Computed values

cubic PdOsAs [F4̄3m] by r2SCAN → length of lattice vector a 5.760 angstrom, volumetric mass density 12.91 g cm⁻³, average distance from each atom to its closest neighbor 2.494 angstrom
monoclinic Cs₂FrI₃Cl₆ [C2/m] by r2SCAN → length of lattice vector a 17.03 angstrom, lattice constant b 6.387 angstrom, length of lattice vector c 8.466 angstrom, volumetric mass density 4.080 g cm⁻³, average distance from each atom to its closest neighbor 2.838 angstrom, conventional unit cell angle β 106.9 degrees
triclinic NiPtCoW [P1̄] by r2SCAN → length of lattice vector a 3.887 angstrom, lattice constant b 3.526 angstrom, length of lattice vector c 3.731 angstrom, volumetric mass density 16.12 g cm⁻³, average distance from each atom to its closest neighbor 2.567 angstrom, average distance between W and its 12 nearest neighbours 2.628 angstrom
tetragonal Cu₃NiSc₄ [P4/mmm] by r2SCAN → length of lattice vector a 3.215 angstrom, length of lattice vector c 12.85 angstrom, volumetric mass density 5.364 g cm⁻³, average distance from each atom to its closest neighbor 2.775 angstrom
La3Sn [Pm-3m] by PBEsol → length of lattice vector a 4.945 angstrom, volumetric mass density 7.351 g cm⁻³, average distance from each atom to its closest neighbor 3.497 angstrom, average distance between La and its 12 nearest neighbours 3.497 angstrom; vs experiment: a = 5.125 Å (diffraction)
monoclinic CrCoCu₂O₄ [C2/m], +2.4% biaxial strain in the (001) plane by PBEsol → length of lattice vector a 5.008 angstrom, lattice constant b 2.956 angstrom, length of lattice vector c 11.20 angstrom, volumetric mass density 6.048 g cm⁻³, average distance from each atom to its closest neighbor 1.855 angstrom, minimum first-shell coordination distance d_min of O 1.820 angstrom
ZrVI6 [P-31m], at 2 GPa by r2SCAN+D3(BJ) (remark: not the ground state) → length of lattice vector a 6.902 angstrom, length of lattice vector c 6.593 angstrom, volumetric mass density 5.516 g cm⁻³, average distance from each atom to its closest neighbor 2.807 angstrom, minimum first-shell coordination distance d_min of Zr 2.841 angstrom, distance from Zr to its farthest first-shell neighbor 2.841 angstrom
tetragonal MoNb₂ [P4/mmm] by r2SCAN → length of lattice vector a 3.234 angstrom, length of lattice vector c 9.811 angstrom, volumetric mass density 9.120 g cm⁻³, average distance from each atom to its closest neighbor 2.792 angstrom, average distance between Nb and its 8 nearest neighbours 2.824 angstrom
CaHOAt [C2/m] by HSE06 → length of lattice vector a 12.80 angstrom, lattice constant b 4.160 angstrom, length of lattice vector c 7.284 angstrom, volumetric mass density 4.853 g cm⁻³, average distance from each atom to its closest neighbor 1.840 angstrom, conventional unit cell angle β 109.6 degrees
tetragonal RuTa₃ [P4/mmm] by r2SCAN → length of lattice vector a 3.204 angstrom, length of lattice vector c 6.569 angstrom, volumetric mass density 15.86 g cm⁻³, average distance from each atom to its closest neighbor 2.784 angstrom
trigonal InScYN₃ [P3m1] by r2SCAN → length of lattice vector a 3.340 angstrom, length of lattice vector c 8.019 angstrom, volumetric mass density 6.232 g cm⁻³, average distance from each atom to its closest neighbor 2.323 angstrom, minimum first-shell coordination distance d_min of Sc 2.274 angstrom, distance from Sc to its farthest first-shell neighbor 2.330 angstrom
CuCdAlS3 [Cm] by r2SCAN → length of lattice vector a 12.82 angstrom, lattice constant b 3.834 angstrom, length of lattice vector c 5.531 angstrom, volumetric mass density 4.045 g cm⁻³, average distance from each atom to its closest neighbor 2.300 angstrom, conventional unit cell angle β 115.4 degrees
Cs2Ga2Br5Cl [P1] by PBEsol (remark: doubtful) → length of lattice vector a 6.470 angstrom, mean nearest-neighbor distance dNN(Cl) 2.244 angstrom
orthorhombic MgCa₂PAs [Cmc2₁], +0.8% biaxial strain in the (010) plane by r2SCAN → length of lattice vector a 4.252 angstrom, lattice constant b 15.86 angstrom, length of lattice vector c 7.344 angstrom, volumetric mass density 2.822 g cm⁻³, average distance from each atom to its closest neighbor 2.714 angstrom, minimum first-shell coordination distance d_min of Mg 2.535 angstrom
cubic Sn₂Sc₆O [Fm3̄m] by r2SCAN → length of lattice vector a 8.948 angstrom, volumetric mass density 4.851 g cm⁻³, average distance from each atom to its closest neighbor 2.430 angstrom
Hg2Zn3S3Se2 [R3m] by r2SCAN → length of lattice vector a 3.991 angstrom, length of lattice vector c 50.40 angstrom, volumetric mass density 6.099 g cm⁻³, average distance from each atom to its closest neighbor 2.418 angstrom
monoclinic RuNiPd₈V₂ [C2/m], +0.8% uniaxial strain along [010] by r2SCAN → length of lattice vector a 8.939 angstrom, lattice constant b 8.251 angstrom, length of lattice vector c 4.655 angstrom, volumetric mass density 10.97 g cm⁻³, average distance from each atom to its closest neighbor 2.664 angstrom, minimum first-shell coordination distance d_min of Pd 2.652 angstrom
tetragonal PtRh₂MgB [P4/mmm] by r2SCAN → length of lattice vector a 4.094 angstrom, length of lattice vector c 4.109 angstrom, volumetric mass density 10.52 g cm⁻³, average distance from each atom to its closest neighbor 2.218 angstrom
Cs2NaAlF6 [Fm-3m] by r2SCAN → length of lattice vector a 8.598 angstrom, volumetric mass density 4.491 g cm⁻³, average distance from each atom to its closest neighbor 2.143 angstrom, mean nearest-neighbor distance dNN(F) 1.837 angstrom; vs experiment: a = 8.628 Å (cubic elpasolite, high-pressure form)
trigonal Pt₂ScLaGe₂ [P3̄m1] by PBEsol → length of lattice vector a 4.361 angstrom, length of lattice vector c 7.055 angstrom, volumetric mass density 10.28 g cm⁻³, average distance from each atom to its closest neighbor 2.698 angstrom
orthorhombic Ag₃AuLa₂ [Pmm2], at 3 GPa by r2SCAN → length of lattice vector a 3.578 angstrom, lattice constant b 4.759 angstrom, length of lattice vector c 8.253 angstrom, volumetric mass density 9.432 g cm⁻³, average distance from each atom to its closest neighbor 2.905 angstrom, minimum first-shell coordination distance d_min of La 3.230 angstrom
ruthenium by r2SCAN → length of lattice vector a 2.706 angstrom, length of lattice vector c 4.271 angstrom, volumetric mass density 12.39 g cm⁻³, average distance from each atom to its closest neighbor 2.646 angstrom, shortest distance between ruthenium and a neighbouring atom 2.646 angstrom; vs experiment: a = 2.699, c = 4.273 Å (hcp), density 12.2 g/cm³ (at STP)
monoclinic zirconium molybdate [C2/m] by r2SCAN+D3(BJ) → length of lattice vector a 9.809 angstrom, lattice constant b 6.001 angstrom, volumetric mass density 4.233 g cm⁻³, average distance from each atom to its closest neighbor 1.786 angstrom, conventional unit cell angle β 94.12 degrees, minimum first-shell coordination distance d_min of Mo 1.710 angstrom; vs experiment: ZrMo2O8 (monoclinic, C2/c): density 4.771 g/cm³ (powder, X-ray density, X-ray diffraction)
orthorhombic Bi₄Se₃O₄ [Amm2], -3.6% biaxial strain in the (010) plane by HSE06 → length of lattice vector a 8.043 angstrom, lattice constant b 4.019 angstrom, length of lattice vector c 12.83 angstrom, volumetric mass density 9.105 g cm⁻³, average distance from each atom to its closest neighbor 2.381 angstrom, minimum first-shell coordination distance d_min of O 2.257 angstrom
S [Cmme], at 1 GPa by HSE06+D3 → length of lattice vector a 3.816 angstrom, lattice constant b 9.668 angstrom, length of lattice vector c 5.111 angstrom, volumetric mass density 2.259 g cm⁻³, average distance from each atom to its closest neighbor 1.859 angstrom, minimum first-shell coordination distance d_min of S 1.859 angstrom; vs experiment: S (rhombic α, Fddd) at ambient pressure: density 2.07 g/cm³ (293 K)
orthorhombic CdCa₂O₃ [Immm] by r2SCAN → length of lattice vector a 3.245 angstrom, lattice constant b 4.079 angstrom, length of lattice vector c 12.99 angstrom, volumetric mass density 4.647 g cm⁻³, average distance from each atom to its closest neighbor 2.161 angstrom
orthorhombic CuNCO [Cmcm] by HSE06+D3 (remark: doubtful: two programs disagree under rVV10) → length of lattice vector a 4.093 angstrom
rhombohedral Ge₃Si₁₁ [R3m] by HSE06 → length of lattice vector a 3.880 angstrom, length of lattice vector c 66.52 angstrom, volumetric mass density 3.027 g cm⁻³, average distance from each atom to its closest neighbor 2.364 angstrom, minimum first-shell coordination distance d_min of Ge 2.385 angstrom, distance from Ge to its farthest first-shell neighbor 2.406 angstrom
monoclinic CdAu₂SiSe₂Te₂ [C2] by PBEsol → length of lattice vector a 12.55 angstrom, lattice constant b 5.999 angstrom, length of lattice vector c 6.257 angstrom, volumetric mass density 7.554 g cm⁻³, average distance from each atom to its closest neighbor 2.491 angstrom, conventional unit cell angle β 117.8 degrees
monoclinic bismuth tetratitanate [C2/m] by HSE06 → length of lattice vector a 14.71 angstrom, lattice constant b 3.760 angstrom, length of lattice vector c 10.16 angstrom, volumetric mass density 6.325 g cm⁻³, average distance from each atom to its closest neighbor 1.933 angstrom, conventional unit cell angle β 132.8 degrees; vs experiment: Bi2Ti4O11 (C2/c): density 6.1 g/cm³ (single crystal, pycnometric)
orthorhombic ZnCoHf [Cmcm], -0.75% uniaxial strain along [100] by r2SCAN → length of lattice vector a 3.954 angstrom, lattice constant b 8.903 angstrom, length of lattice vector c 5.037 angstrom, volumetric mass density 11.34 g cm⁻³, average distance from each atom to its closest neighbor 2.541 angstrom, minimum first-shell coordination distance d_min of Zn 2.497 angstrom
hexagonal Al₅C₃N [P6₃mc], +1% uniaxial strain along [11-20] by r2SCAN → length of lattice vector a 3.290 angstrom, length of lattice vector c 21.66 angstrom, volumetric mass density 3.006 g cm⁻³, average distance from each atom to its closest neighbor 1.923 angstrom, minimum first-shell coordination distance d_min of C 1.888 angstrom, distance from C to its farthest first-shell neighbor 2.194 angstrom; vs experiment: unstrained Al5C3N (P63mc): density 3.039 g/cm³ (X-ray density, X-ray diffraction); unstrained Al5C3N (hexagonal, P63mc): a = 3.276 Å